formula, symmetry, system, method, ΔEf [eV/atom], experiment
rhombohedral Ni3 S2 Sn2, R3̄m, -, DFT (PBE), -0.38, -
LiCrMoF6, C2/c, -, DFT (PBE), -2.36, -
N2S3O, P1, -, r2SCAN+D4, 0.13, -
triclinic B2 Ba1 Si1 Te6, P1, -, HSEsol, -0.34, -
tetragonal Br4 C1 Mn4, I4̄, -, r2SCAN+rVV10, -0.58, -
tetragonal Ge1 Ir1 Na1, I4̄2m, -, DFT (r2SCAN), -0.34, -
rhombohedral Cr1 K1 Te2, R3m, -, DFT (r2SCAN), -0.81, -
rhombohedral Co1 Ni1 O6 Ra2, R3̄m, -, DFT (r2SCAN), -1.83, -
tetragonal lutetium molybdate, I4₁/a, -, DFT (r2SCAN), -2.67, -
orthorhombic Ge1 Ni1 Sr1, Pnma, -, DFT (PBE), -0.52, -
monoclinic Cu1 Fe2 Na1 S4, P2₁/m, -, DFT (r2SCAN), -0.70, -
EuGa2, Immm, -, DFT (r2SCAN), -0.61, -
double perovskite lanthanum nickel manganese oxide, P2₁/c, -, r2SCAN+U, -2.84, -
MoFe4Si3, Im-3m, -, DFT (PBE), -0.30, -
tetragonal Co2 Mg4 O8 Si1, I4/mmm, -, r2SCAN+U, -2.58, -
rhombohedral Ba2 Bi1 O6 Sc1, R3̄, no spin, DFT (PBE), -2.41, -
Bi2O3, R-3c, -, r2SCAN+rVV10, -1.30, Bi2O3 (P21/c): formation enthalpy = -573.9 kJ/mol
tetragonal silicon(IV) sulfide, P4₁2₁2, -, rev-vdW-DF2, -0.60, SiS2 (Ibam): formation enthalpy = -250.6 kJ/mol (298 K)
UO3, Pm-3m, -, hybrid DFT (HSE06), -3.23, "formation enthalpy = -1209 kJ/mol (298.15 K, evaluated calorimetric data)"
cubic Co2 P1 V3, Fd3̄m, -, DFT (r2SCAN), -0.37, -
orthorhombic Ca2 Ga1 Pt1, Amm2, -, DFT (r2SCAN), -0.80, -
monoclinic niobium oxide phosphate, C2, -, r2SCAN+rVV10, -2.71, -
K3Fe5O10, Cm, -, r2SCAN+U, -1.62, -
orthorhombic Be1 N2 U1, Cmcm, -, DFT (r2SCAN), -1.40, -
orthorhombic Li1 O4 Rh1 Ti1, Pmc2₁, -, DFT (LDA), -2.32, -
rhombohedral Li5 Mo3 O8, R3m, -, DFT (r2SCAN), -2.21, -
monoclinic C₄H₈O₅S, Cm, -, r2SCAN+D4, -0.53, -
tetragonal Ga2 Ge1 Hg1 P4, I4̄2m, -, DFT (r2SCAN), -0.26, -
hexagonal Mg1 O1 S1 Zn1, P6₃mc, -, r2SCANh, -1.74, -
V2Os, I4/mmm, -, r2SCAN+rVV10, -0.42, -
orthorhombic Cs1 I2 Lu1 S1, Pnma, -, DFT (PBE), -1.64, -
tetragonal Ba1 In1 O6 Sr1 Ta1, I4̄, -, DFT (r2SCAN), -2.96, -